Computed values

## Sc2Ti2Ni7Pd5 (I-42m), -3% biaxial strain in the (001) plane
r2SCAN results
a-axis length: 5.156 Å
lattice parameter c: 15.65 Å
mass density: 9.009 g cm⁻³
mean nearest-neighbor separation: 2.565 Å
minimum first-shell coordination distance d_min of Ni: 2.551 Å
maximum first-shell Ni–neighbour separation r_max: 2.742 Å

## pyrite IrO2, -3% biaxial strain in the (001) plane
mBEEF results
density of states within about 0.4 eV of the Fermi energy: 0.613 states/eV per atom

## Cu2 Ge1 P2 (I-42d)
HSE06 results
calculated E_gap: 0.00 eV

## Mn2 S6 Ti1 (C2/m), at 1 GPa
r2SCAN-L results
density of states within about 0.2 eV of the Fermi energy: 0.207 states/eV per atom
spin polarization near the Fermi level: -20.78 %
maximum atom-resolved spin moment: 2.795 μB

## ordered ZnS0.5Se0.5 (R3m)
PBEsol results
total (electronic + ionic) dielectric constant: 9.7

## B3 Ru2 (P6_3/mmc), -1% biaxial strain in the (11-20) plane
r2SCAN results
perpendicular strain ε⊥ along the (11-20) normal: 0.778 %

## Al1 Pt2 Ti1 (P4/mmm), -1% biaxial strain in the (001) plane
WC results
density of states within about 0.2 eV of the Fermi energy: 0.641 states/eV per atom
⟨vF⟩: 3.793 10⁵ m/s

## beta-PbO (Pbcm), +1% uniaxial strain along [010]
HSE06 results
calculated lowest direct band-gap energy E_dir: 3.256 eV
optical transition energy (median): 6.186 eV
experimental value: unstrained PbO (P4/nmm): smallest direct gap 2.84 eV (300 K, optical absorption)